Task: estimate the GGA-PBEsol result for NaSe (P6₃/mmc, no. 194) (on the lattice of NaS).
Answer: electronic density of states near the Fermi level (within about 0.4 eV) 0.349 states/eV per atom

Task: estimate the Stillinger-Weber (force field) result for Hg4S3Se (Pmn21).
Answer: lowest ω_opt(Γ) (< 0 if imaginary) 50.74 cm^-1

Q: What does GGA-PBEsol give for Al₅C₃N (P6₃mc, no. 186) (-1% uniaxial strain along [11-20]) (remark: without LO-TO splitting)?
A: The highest optical phonon frequency at Γ is 864 cm^-1.
Measurements on unstrained Al5C3N (P63mc) find a highest zone-centre phonon of 855 cm⁻¹ (powder, Raman backscattering).

Q: What does HSE06+D3(BJ) give for 4Hb-TaS2 (P63/mmc) (-2.25% biaxial strain in the (11-20) plane)?
A: The computed band gap is 0.00 eV.

Q: What does GGA-PBEsol give for Hg₃S₂Te₄Zn₃ (P3m1, no. 156)?
A: The heat of formation is -0.27 eV per atom.

Q: What does TM give for As₂BaCu (Cmcm, no. 63) (-1.5% biaxial strain in the (001) plane, other dimensions held)?
A: The electronic density of states near the Fermi level (within about 0.2 eV) is 0.329 states/eV per atom.

Q: What does r²SCAN give for TiMo2 (Cmcm)?
A: The average volume per atom is 15.7 Å^3/atom.

Q: What does r2SCAN+rVV10 give for GeSb₂Sc₂Te₇ (P3̄m1, no. 164) (-1% biaxial strain in the (0001) plane)?
A: The a is 4.158 Å, the unit-cell parameter c is 24.36 Å, the D_calc is 5.915 g/cm³, the mean nearest-neighbor separation is 2.937 Å, the d_min(Te–first shell) is 2.836 Å and the longest Te–neighbour distance in the first coordination sphere is 3.145 Å.